First-principles data

| Formula | Space group | System | measured | Theory | Volume [Å³ per atom] |
|---|---|---|---|---|---|
| zinc-blende SiGe | - | - | - | DFT (PBEsol) | 21.2 |
| α-LiAlO$_{2}$ | R$\bar{3}$m | under an applied pressure of 3 GPa | LiAlO2 (P41212) at ambient pressure: volume 10.52 Å³/atom (diffraction) | PET-MAD-S 1.6 (machine-learned potential) | 7.8 |